DFT results

TbSn3Bi5 [Pm] / r2SCAN+rVV10 / volume per atom 33.3 Å^3/atom
orthorhombic B1 Pd1 Zr1 [Cmmm, #65] / r2SCAN / volume per atom 15.1 Å^3/atom
Fe3SnSi [Cm] / r2SCAN / volume per atom 16.1 Å^3/atom
tetragonal Ga1 Sb3 Sn1 Zn1 [I-4, #82] / r2SCAN+rVV10 / volume per atom 30.2 Å^3/atom
tetragonal ordered Cd<sub>0.2</sub>Zn<sub>0.8</sub>Te [I-4, #82] / r2SCAN / volume per atom 29.8 Å^3/atom
ScGa2N3 [P3m1], no spin / r2SCAN / volume per atom 10.1 Å^3/atom
rhombohedral Al1 Co1 O3 [R3c, #161], non-spin-polarized / r2SCAN+U / volume per atom 8.5 Å^3/atom
orthorhombic B1 O3 Y1 [Pnma, #62] / r2SCAN / volume per atom 12.0 Å^3/atom [experiment: B1 O3 Y1 (Cmcm): volume = 10.89 Å³/atom (diffraction)]
InGe3N3 [Pm] / r2SCAN / volume per atom 15.6 Å^3/atom
hexagonal Al2 Mo1 O5 [P6<sub>3</sub>/mmc, #194] / r2SCAN / volume per atom 11.6 Å^3/atom
orthorhombic F4 In1 Ti1 [Pnma, #62] / r2SCAN+U / volume per atom 15.8 Å^3/atom
tetragonal Al2 O4 Pd1 [P4<sub>2</sub>/mcm, #132] / r2SCAN / volume per atom 12.1 Å^3/atom
triclinic F2 N1 Re1 Se1 Y1 [P-1, #2] / r2SCAN+rVV10 / volume per atom 16.6 Å^3/atom
tetragonal Bi1 In2 Te4 [I4/m, #87] / r2SCAN+rVV10 / volume per atom 35.8 Å^3/atom
orthorhombic Ba2 S5 W1 [Cmcm, #63] / r2SCAN / volume per atom 27.5 Å^3/atom
monoclinic O2 Se1 [P2<sub>1</sub>/m, #11], non-spin-polarized / r2SCAN+rVV10 / volume per atom 15.4 Å^3/atom [experiment: O2 Se1 (P42/mbc): volume = 14.75 Å³/atom (286 K, diffraction)]